formula; symmetry; system; method; remark; result; experiment
tetragonal disilicon carbide (110) surface; I41/amd, no. 141; 5.7 Å slab; non-SCC DFTB (tight binding); -; surface formation energy 1.91 J/m²; -
monoclinic silver nickel oxide (001) surface; C2/c, no. 15; 5.0 Å slab; HSE12; doubtful: this k-mesh is coarse for a metal; EA 4.90 eV; -
orthorhombic K2SiAs2; Ibam, no. 72; Se_As defect, 1/12 substitution; r²SCAN; -; substitution energy E_sub -0.12 eV; -
trigonal Ta2V2CN3 (11-20) surface; P3m1, no. 156; 4.7 Å slab; HSE12; doubtful: it includes the strain energy of another functional's geometry; surface formation energy 1.22 J/m²; -
trigonal Ca3STe2 (11-20) surface; P-3m1, no. 164; 6.4 Å slab; HSE; -; calculated bandgap energy 1.87 eV; -
stetindite (cerium(IV) orthosilicate); -; -; GGA-PBEsol; -; ΔEf -3.18 eV/atom; formation enthalpy = -1972 kJ/mol, or -3.406 eV/atom (powder, 298 K, oxide melt solution calorimetry)
monoclinic Ti3Co4Zn; C2/m, no. 12; -; GGA-PBEsol; -; magnetic moment 0.22 μB/atom; -
Sr2Mg3GaSn4; P-4m2; neutral Ga-on-Sn antisite (site 2 of 3), 30-atom cell, from the pure elements; HSE; doubtful: it includes the strain energy of another functional's geometry; energy of formation 0.21 eV; -
tetragonal HfCo4Ge6; I-42m, no. 121; Zn_Ge defect (site 1 of 2), 1/18 substitution; GAM; doubtful: it includes the strain energy of another functional's geometry; substitution energy E_sub -0.11 eV; -
LaRhSn2; Cmcm; (100) surface, 11.3 Å film; HSE12s; -; WF 3.77 eV; -
CaMg2S3; P-3m1; neutral Mg interstitial, 24-atom cell; HSE; doubtful: the moment doesn't fit the electron count, so bands are partly filled on this k-mesh; "calculated widest gap in the density of states around EF 2.528 eV; calculated occupied-unoccupied gap 0.000 eV; total spin magnetic moment of the cell 1.5 Bohr magnetons; maximum atom-resolved spin moment 0.168 Bohr magnetons"; -
VIrCuGa; F-43m; (110) surface, 18.9 Å film; GGA-PBEsol; -; mean density of states in a window of roughly ±0.2 eV centred on EF 0.547 states/eV per atom; -
trigonal Nb3V8Mo; P3m1, no. 156; -; r²SCAN; -; mean density of states in a window of roughly ±0.4 eV centred on EF 0.831 states/eV per atom; -
SiBiTe3; -; Si_Bi^{0} defect in a sheet, supercell of 30 atoms; r²SCAN; -; "calculated widest gap in the density of states around EF 0.856 eV; calculated occupied-unoccupied gap 0.000 eV"; -
triclinic Ir4SnP11; P1, no. 1; middle one of the dopant pairs; r²SCAN; -; closest separation of the Sn atom pair 3.191 Å; -
Co2AuSn4; R-3m; -; HSE; doubtful: it includes the strain energy of another functional's geometry; ΔEf 0.07 eV/atom; -
tantalum(IV) sulfide; -; N_S defect in a sheet, 7.14% N doping; r²SCAN; -; "thickness between the outermost atoms 3.178 Å; mean dopant-site bond length (CN = 3) 1.996 Å; per-atom area change ΔA/A0 -0.190 %"; -
RaCd2P2; P-3m1; (11-20) surface, 11.0 Å film; r²SCAN; -; ionisation energy 3.84 eV; -
YAu2GaAl; P4/nmm; neutral Ga vacancy, 30-atom cell; AM05; -; mean density of states in a window of roughly ±0.4 eV centred on EF 0.466 states/eV per atom; -
rhombohedral Rh3Sn4; R-3m, no. 166; Ag_Rh defect (next to 2 Rh and 6 Sn), 1/12 substitution; r²SCAN; -; mean density of states in a window of roughly ±0.4 eV centred on EF 0.392 states/eV per atom; -
TeSe2; -; Ga substituting for Te in a sheet, 1 in 16; SCAN+rVV10; doubtful: it includes the strain energy of another functional's geometry; substitution energy E_sub -0.58 eV; -
monoclinic TaWMo2S8; Pm, no. 6; V_S^{0} defect (site 4 of 8), supercell of 24 atoms; rVV10; -; mean density of states in a window of roughly ±0.4 eV centred on EF 0.342 states/eV per atom; -
MgPb4S2Se3; R3m; -; PET-OMat-S (machine-learned potential); -; bulk modulus K 48 GPa; -
Sn2OFBr; Cmme; (110) surface, 10.3 Å film; HSE; -; ionisation energy 5.78 eV; -